orthorhombic PbCdSnTe3 in Imm2, (010) facet, 12.6 Å film by sX-LDA → theoretical direct band gap 0.223 eV
tetragonal Sc4HfPd5 in P4/mmm by PBEsol → density of states within about 0.2 eV of the Fermi energy 0.749 states/eV per atom
Cd5Zn2S7 in P1, Hg substituting for Cd (site 5 of 5), 1 in 10 by r2SCAN → unit cell dimension a 4.034 angstrom, length of lattice vector b 6.999 angstrom, unit-cell parameter c 12.29 angstrom, mean distance between the dopant and its 4 nearest neighbours 2.562 angstrom, relative change in mean atomic volume 0.166 %
In2Te5 in C2/m, sheet, 3 layers by mTASK → E_vac − E_CBM 3.56 eV
antiperovskite Ca3SnO by r2SCAN → theoretical E_LUMO − E_HOMO 0.143 eV
trigonal Pd3Ni3GeSi2 in P31m, Co substitutional on Si, 1 in 6 by r2SCAN → density of states within about 0.4 eV of the Fermi energy 0.354 states/eV per atom, spin polarization near the Fermi level -12.47 %, total spin moment per cell 3.29 Bohr magnetons, maximum spin magnetic moment on a single atom 2.219 Bohr magnetons
In5Al2As4Sb3 in Cm, neutral Sb vacancy (next to 1 Al and 3 In), 28-atom cell, from the pure elements by vdW-DF2 (remark: doubtful: it includes the strain energy of another functional's geometry) → energy of formation 0.87 eV
hexagonal ScCu3Ga2 in P63/mmc, neutral H interstitial, 36-atom cell by LDA → density of states within about 0.4 eV of the Fermi energy 0.354 states/eV per atom
double perovskite Ba2ScSbO6, S substitutional on O, 1 in 24 by RS-DDH → theoretical width of the largest electronic gap close to EF 5.090 eV, theoretical E_LUMO − E_HOMO 5.090 eV; vs lab value: undoped Ba2ScSbO6 (Fm-3m): band gap = 4.2 eV (powder, diffuse reflectance)
orthorhombic MnAu5Zn2 in Pbam, neutral vacant Au site (site 1 of 3), 32-atom cell, from the pure elements by PET-OMat-S (machine-learned potential) → energy of formation 0.66 eV
RuAl2 in I4/mmm, Bi substituting for Al, 1 in 18 by AM05 (remark: doubtful: the moment doesn't fit the electron count, so bands are partly filled on this k-mesh) → total spin moment per cell 0.903 Bohr magnetons, maximum spin magnetic moment on a single atom 0.117 Bohr magnetons
orthorhombic Cd4Hg2SeSTe4 in C222 by SG4 → enthalpy of formation -0.31 eV/atom